compound & space group & system & functional & remark & result & measured \\
\hline
TaNbCo$_4$ & F$\bar{4}$3m & uniaxial strain ε = +2% along [001] & PBE & - & net spin moment 0.2 μ_B/atom & - \\
InGaSeTe & Ima2 & -1.2% biaxial strain in the (001) plane & PET-OMat-S (machine-learned potential) & - & E(ε) − E(0) 1.160 meV per atom; average in-plane stress (tensile positive) -0.574 GPa & - \\
WZrS$_3$Se & P3m1 & - & rev-vdW-DF2 & - & cell length a 3.473 Å; length of lattice vector c 11.95 Å; theoretical density 5.991 g cm⁻³; mean nearest-neighbour distance 2.516 Å & - \\
In$_3$Ga$_2$P$_4$As & R3m & uniaxial strain ε = -0.75% along [0001] & rev-vdW-DF2 & - & calculated smallest direct gap 0.216 eV & - \\
TeBr$_2$ & P4$_2$/mnm & external pressure of 2 GPa & HSE06 & - & calculated smallest direct gap 1.464 eV & - \\
wurtzite H$_4$NF & - & [1$\bar{1}$00]–[0001] shear strain: +4.5% & HSE06@PBE & - & calculated VBM–CBM gap 8.0 eV & - \\
Zn$_3$HgTe$_4$ & P6$_3$mc & - & LDA & doubtful: it includes the strain energy of another functional's geometry & formation enthalpy -0.2 eV per atom & - \\
LuPt$_5$ & P6/mmm & - & LDA & - & DOS near E$_F$ (about ±0.2 eV) 0.730 states/eV per atom & - \\
CrNbO$_4$ & Cmmm & - & PBE & - & min. optical phonon freq. at Γ (imag. as negative) -100.3 1/cm & - \\
Ba$_4$TlCdSn$_2$ & R$\bar{3}$m & - & PBE & - & min. optical phonon freq. at Γ (imag. as negative) 32.65 1/cm & - \\
rock salt TiN & Fm$\bar{3}$m & uniaxial strain ε = +1.5% along [001] & GFN1-xTB (tight binding) & - & volume per atom 9 Å³ per atom & unstrained TiN (Fm-3m): volume 9.51 Å³/atom (diffraction) \\
Al$_4$Se$_3$S & P3m1 & - & PBE+D3(BJ) & doubtful & length of lattice vector c 16.13 Å & - \\